{"compound": "CdCo₃N", "space_group": "Pm3̄m, cubic", "system": "magnetic ordering: ferromagnetic", "measured": "CdCo3N (Pm-3m): a = 3.842 Å (powder XRD)", "method": "PBEsol", "a [Å]": 3.787, "volumetric mass density [g/cc]": 9.269, "average nearest-neighbor distance [Å]": 2.051}
{"compound": "GeSi₃O₈", "space_group": "R3m, rhombohedral", "method": "PBE", "a [Å]": 5.362, "unit cell dimension c [Å]": 26.36, "volumetric mass density [g/cc]": 2.162, "average nearest-neighbor distance [Å]": 1.623}
{"compound": "SiGe", "space_group": "Cm, monoclinic", "method": "PBEsol", "a [Å]": 12.99, "unit-cell parameter b [Å]": 3.919, "unit cell dimension c [Å]": 5.542, "volumetric mass density [g/cc]": 3.930, "average nearest-neighbor distance [Å]": 2.377, "lattice angle β of the conventional cell [°]": 115.2}
{"compound": "Co₇Ge₄", "space_group": "P6̄m2, hexagonal", "system": "(0001) in-plane biaxial strain of +1.5%", "method": "LDA", "a [Å]": 3.940, "unit cell dimension c [Å]": 9.595, "volumetric mass density [g/cc]": 9.052, "average nearest-neighbor distance [Å]": 2.312, "shortest Co nearest-neighbour distance [Å]": 2.275, "first-shell Co bond distance (max.) [Å]": 2.598}
{"compound": "Al2NP", "space_group": "P3m1", "method": "LDA", "a [Å]": 3.448, "unit cell dimension c [Å]": 17.12, "volumetric mass density [g/cc]": 2.796, "average nearest-neighbor distance [Å]": 2.027, "shortest N nearest-neighbour distance [Å]": 1.865, "first-shell N bond distance (max.) [Å]": 2.045}
{"compound": "Cd₆Se₅Te", "space_group": "P3m1, trigonal", "method": "PBE", "a [Å]": 4.432, "unit cell dimension c [Å]": 21.73, "volumetric mass density [g/cc]": 5.378, "average nearest-neighbor distance [Å]": 2.698}
{"compound": "NiPd", "space_group": "R3̄m, rhombohedral", "system": "(0001) in-plane biaxial strain of +2%", "method": "PBEsol", "a [Å]": 2.709, "unit cell dimension c [Å]": 12.34, "volumetric mass density [g/cc]": 10.49, "average nearest-neighbor distance [Å]": 2.584, "shortest Pd nearest-neighbour distance [Å]": 2.584, "first-shell Pd bond distance (max.) [Å]": 2.709}
{"compound": "Fe₅GdGe₇", "space_group": "Imm2, orthorhombic", "method": "PBE+U", "a [Å]": 5.091, "unit-cell parameter b [Å]": 9.116, "unit cell dimension c [Å]": 8.265}
{"compound": "TiZrBa₂O₆", "space_group": "P4/mmm, tetragonal", "method": "PBEsol", "a [Å]": 4.106, "unit cell dimension c [Å]": 8.141, "volumetric mass density [g/cc]": 6.169, "average nearest-neighbor distance [Å]": 2.175}
{"compound": "Cr₂FeKO₈", "space_group": "C2/m, monoclinic", "system": "(001) in-plane biaxial strain of +1%", "method": "PBE", "a [Å]": 9.034, "unit-cell parameter b [Å]": 5.584, "unit cell dimension c [Å]": 7.763, "volumetric mass density [g/cc]": 2.775, "average nearest-neighbor distance [Å]": 1.783, "shortest Cr nearest-neighbour distance [Å]": 1.617}
{"compound": "SnGe9", "space_group": "Imm2", "method": "r2SCAN", "a [Å]": 4.076, "unit-cell parameter b [Å]": 20.39, "unit cell dimension c [Å]": 5.766, "volumetric mass density [g/cc]": 5.353, "average nearest-neighbor distance [Å]": 2.473}
{"compound": "VTaS₅", "space_group": "Pm, monoclinic", "system": "external pressure of 9 GPa", "method": "PBEsol", "a [Å]": 4.509, "unit-cell parameter b [Å]": 3.442, "unit cell dimension c [Å]": 7.367, "volumetric mass density [g/cc]": 5.699, "average nearest-neighbor distance [Å]": 2.265, "shortest S nearest-neighbour distance [Å]": 2.200}
{"compound": "Ni₈CoFe₂Mn", "space_group": "C2/m, monoclinic", "method": "PBE", "a [Å]": 8.720, "unit-cell parameter b [Å]": 5.002, "unit cell dimension c [Å]": 6.151, "volumetric mass density [g/cc]": 8.605, "average nearest-neighbor distance [Å]": 2.489, "lattice angle β of the conventional cell [°]": 90.63}
{"compound": "WZrBi₂O₈", "space_group": "C2, monoclinic", "system": "(010) in-plane biaxial strain of +1.2%", "method": "PBEsol", "a [Å]": 7.189, "unit-cell parameter b [Å]": 11.09, "unit cell dimension c [Å]": 5.185, "volumetric mass density [g/cc]": 8.471, "average nearest-neighbor distance [Å]": 2.010, "shortest Zr nearest-neighbour distance [Å]": 2.009}
{"compound": "Ga₂AsBi", "space_group": "P3m1, trigonal", "method": "PBEsol", "a [Å]": 4.232, "unit cell dimension c [Å]": 6.999, "volumetric mass density [g/cc]": 6.477, "average nearest-neighbor distance [Å]": 2.542, "smallest separation between any bismuth atom and another atom [Å]": 2.661}
{"compound": "Eu3Co3Ga", "space_group": "Cmcm", "method": "PBE+U", "a [Å]": 4.330, "unit-cell parameter b [Å]": 10.95, "unit cell dimension c [Å]": 12.92}
{"compound": "BiVNiO₆", "space_group": "Cc, monoclinic", "method": "PBEsol", "a [Å]": 10.37, "unit-cell parameter b [Å]": 9.300, "unit cell dimension c [Å]": 5.503, "volumetric mass density [g/cc]": 5.595, "average nearest-neighbor distance [Å]": 1.812, "lattice angle β of the conventional cell [°]": 111.9}
{"compound": "alpha-NaOH", "space_group": "Cmcm", "measured": "a = 3.404 Å (alpha, orthorhombic, 300 K, Cmcm setting, synchrotron powder X-ray diffraction, on the paper's own axes), density = 2.03 g/cm³", "method": "r2SCAN", "a [Å]": 3.371, "unit-cell parameter b [Å]": 10.86, "unit cell dimension c [Å]": 3.365, "volumetric mass density [g/cc]": 2.157, "average nearest-neighbor distance [Å]": 1.402, "first-shell Na bond distance (max.) [Å]": 2.762}
{"compound": "NaNF₆", "space_group": "Fm3̄m, cubic", "method": "PBEsol", "remark": "doubtful", "a [Å]": 7.729}
{"compound": "LiLaNb2O7", "space_group": "I-4m2", "method": "r2SCAN", "a [Å]": 3.870, "unit cell dimension c [Å]": 19.66, "volumetric mass density [g/cc]": 5.004, "average nearest-neighbor distance [Å]": 2.011}
{"compound": "VZrHf₂", "space_group": "Imm2, orthorhombic", "system": "(001) in-plane biaxial strain of +1%", "method": "PBE", "a [Å]": 3.415, "unit-cell parameter b [Å]": 9.941, "unit cell dimension c [Å]": 4.871, "volumetric mass density [g/cc]": 10.03, "average nearest-neighbor distance [Å]": 2.846, "shortest Hf nearest-neighbour distance [Å]": 2.804}
{"compound": "Ga2AlSb3", "space_group": "I-4m2", "method": "PBEsol", "a [Å]": 4.343, "unit cell dimension c [Å]": 18.34, "volumetric mass density [g/cc]": 5.105, "average nearest-neighbor distance [Å]": 2.653, "shortest Ga nearest-neighbour distance [Å]": 2.649, "first-shell Ga bond distance (max.) [Å]": 2.652}
{"compound": "NiIrGeSi", "space_group": "Pmc2₁, orthorhombic", "system": "uniaxial strain ε = +2.4% along [001]", "method": "r2SCAN", "a [Å]": 3.331, "unit-cell parameter b [Å]": 6.002, "unit cell dimension c [Å]": 5.539, "volumetric mass density [g/cc]": 10.55, "average nearest-neighbor distance [Å]": 2.373, "shortest Ge nearest-neighbour distance [Å]": 2.348}
{"compound": "FeB-type TiSi", "space_group": "Pnma", "system": "+1.6% uniaxial strain along [010]", "measured": "TiSi (Pnma): a = 6.55, b = 3.64, c = 4.99 Å (published cell of synthetic TiSi, on the paper's own axes); unstrained TiSi (Pnma): density = 4.21 g/cm³ (X-ray)", "method": "r2SCAN", "a [Å]": 6.467, "unit-cell parameter b [Å]": 3.692, "unit cell dimension c [Å]": 4.981, "volumetric mass density [g/cc]": 4.243, "average nearest-neighbor distance [Å]": 2.486, "shortest Si nearest-neighbour distance [Å]": 2.406}